crystal  symmetry  case  functional  remark  result  experiment
IrRu(11-20) surface  P-6m2  6.8 Å thin film  r2SCAN+SOC  doubtful: it includes the strain energy of another functional's geometry  surface energy γ 3.41 J m⁻²  -
CdZn2O3(1 1 0) surface  Cmc21  10.1 Å thin film  PBEsol+D3  -  conduction band minimum below the vacuum level 4.87 eV  -
strontium yttrium tantalate (Sr2YTaO6)  P21/c  substitutional Ru on the Ta site, on 1 of 4 sublattice sites  PBE0  -  calculated widest gap in the density of states around EF 3.774 eV; calculated HOMO-LUMO gap 3.774 eV; net spin magnetic moment per cell 3 μ_B  undoped Sr2YTaO6 (P21/c): optical gap = 4.7 eV (at room temperature, from the onset of optical absorption)
Pt6SiGe  Cm  -  MS-PBEl  -  near-Fermi-level density of states (DOS, window half-width ≈ 0.4 eV) 0.362 states/eV per atom  -
Pb2SeTe(11-20) surface  R3m  6.5 Å thin film  r²SCAN  -  E_vac − E_VBM 4.77 eV  -
GaSrSi(11-20) surface  P-6m2  16.6 Å thin film  HSE06  -  calculated Eg 0.00 eV  -
Y3NiTe  P21/m  -  BEEF-vdW  doubtful: it includes the strain energy of another functional's geometry  formation energy per atom -0.70 eV/atom  -
SnAuNiSb  P3m1  -  OFR2  doubtful: it includes the strain energy of another functional's geometry  formation energy per atom -0.21 eV/atom  -
CdScCsCl6  P312  -  MS-PBEl  doubtful  reciprocal of the direction-averaged inverse hole effective mass 8.550 m0  -
Al2Ru(1 0 1) surface  I4/mmm  14.6 Å thin film  MACE-MPA-0+D3(BJ) (machine-learned potential)  -  surface energy γ 2.52 J m⁻²  -
CdCu2GeSSe3  Cm  -  HSE06  -  lattice constant a 8.074 Å; b-axis lattice constant 8.110 Å; unit cell dimension c 6.798 Å; mass density 5.356 g cm⁻³; ⟨dNN⟩ 2.356 Å; cell angle beta (conventional cell) 125.9 °  -
Sn5AlZn6Zr4  Fmmm  -  LDA  -  near-Fermi-level density of states (DOS, window half-width ≈ 0.4 eV) 0.427 states/eV per atom  -